Computed values

crystal, space group, method, highest spin magnetic moment among all atomic sites [Bohr magnetons], observed
NaMnO₂ (sodium manganese dioxide), "P1̄, #2", r²SCAN, 3.264, "ordered moment 2.92 μB (for Mn, neutron powder diffraction)"
MnC₂O₆, "P2₁/c, #14", LDA, 2.773, -